compound; symmetry; case; functional; remark; result; experiment
Ba₃Al₂N₄; No. 52; -; DFT-r2SCAN; -; V/N 18 Å3/atom; -
Gd₂Fe₂I; No. 194; -; DFT-r2SCAN; the magnetic order is undecided; "largest local moment 7.37 μ_B; saturation magnetization 1.08 T; Fermi-level spin polarization magnitude 49 %; energy of the lowest non-ferromagnetic order relative to the ferromagnetic state -142 meV per magnetic atom"; -
MgB2O4; C2/c; -; r2SCANh; -; computed E_g 8.7 eV; -
Y5Mg24; I-43m; -; DFT-PBEsol; -; V/N 24 Å3/atom; -
Sr₂CuTeO₆; No. 87; -; r2SCAN+U; -; V/N 13 Å3/atom; volume = 12.49 Å³/atom (diffraction)
trirutile V₂WO₆; -; -; r2SCAN+U; -; "density 6.61 g cm⁻³; energy above the convex hull of competing phases -35 meV atom⁻¹"; density = 6.64 g/cm³ (trirutile, powder, X-ray density)
SrLaNiRuO₆; No. 7; (100) slab; DFT-r2SCAN; may be polar; surface energy γ 1.4 J/m2; -
HfFeAl; No. 63; -; DFT-r2SCAN; -; "density 9.21 g cm⁻³; energy above the convex hull of competing phases 7 meV atom⁻¹; cohesive energy 5.27 eV atom⁻¹; D(E_F) 0.40 per eV per atom"; -
PbCrO(BO₃); No. 62; -; r2SCAN+U; -; formation energy per atom -2.3 eV atom⁻¹; -
rock-salt BaS; Fm-3m; (100) surface; DFT-r2SCAN; -; ionization potential (IP) 4.4 eV; BaS (cubic, Fm-3m): ionisation energy = 4.9 eV (298 K, photoelectric threshold)
Sc₂Co; No. 140; (321) slab; DFT-r2SCAN; -; surface energy γ 1.3 J/m2; -
AgHg₂AlSe₄; No. 121; -; r2SCAN+rVV10; -; "density 6.66 g cm⁻³; energy above the convex hull of competing phases 17 meV atom⁻¹; cohesive energy 2.87 eV atom⁻¹"; -
Zn4TeSe3; I-42m; (001) surface; DFT-r2SCAN; -; surface energy γ 0.5 J/m2; -
β-K2SO4-type Cs₂SeO₄; -; -; DFT-r2SCAN; -; "modulus of elasticity in shear 12 GPa; E-modulus 31 GPa"; -
SiAsS; No. 12; -; r2SCAN+rVV10; -; V/N 23 Å3/atom; -
CaRhGa₆; No. 123; -; DFT-r2SCAN; -; "density 6.30 g cm⁻³; energy above the convex hull of competing phases 12 meV atom⁻¹; cohesive energy 3.54 eV atom⁻¹; D(E_F) 0.29 per eV per atom"; -